Calculated properties

Mg$_{2}$Zn$_{4}$SSe$_{5}$ (P3m1, no. 156) (biaxial ε$_{∥}$ = +0.8%, (0001) plane) was studied in PBE, where its average volume per atom equals 24 Å^3/atom.
GeS (R3m, no. 160) (uniaxial [0001] strain of +2%) was studied in MACE-MPA-0 (machine-learned potential), where its average volume per atom equals 21 Å^3/atom. Measurements on unstrained GeS (Pnma) find a volume of 20.54 Å³/atom (diffraction).
Within MACE-MPA-0 (machine-learned potential), Hg4S3Se (P3m1) is found to have an average volume per atom of 28 Å^3/atom.
Ti$_{2}$CSn MAX phase was studied in WC, where its average volume per atom equals 15 Å^3/atom.
Mo4S4Se3Te (P3m1) (+0.75% biaxial strain in the (0001) plane) was studied in PBE+D3(BJ), where its average volume per atom equals 19 Å^3/atom.
SrCaZrTiO6 (F-43m) was studied in PBE, where its average volume per atom equals 13 Å^3/atom.
Zn3NCl3 (Pm-3m) was studied in PET-OMat-S (machine-learned potential), where its average volume per atom equals 17 Å^3/atom.
Within PET-OMAD-S+D3(BJ) (machine-learned potential), InGaZnO$_{4}$ (R3m, no. 160) is found to have an average volume per atom of 12 Å^3/atom.
Within PBEsol, ScTiC2 (R-3m) (-2% uniaxial strain along [0001]) is found to have an average volume per atom of 11 Å^3/atom.
CdMg$_{2}$SeTe$_{2}$ (P3m1, no. 156) was studied in PBEsol, where its average volume per atom equals 31 Å^3/atom.
MnNiP (P-62m) was studied in PBEsol, where its average volume per atom equals 11 Å^3/atom.
Within SevenNet-0 (machine-learned potential), Sr$_{2}$TiRuO$_{6}$ (I4/m, no. 87) (biaxial ε$_{∥}$ = +1.6%, (001) plane) is found to have an average volume per atom of 13 Å^3/atom.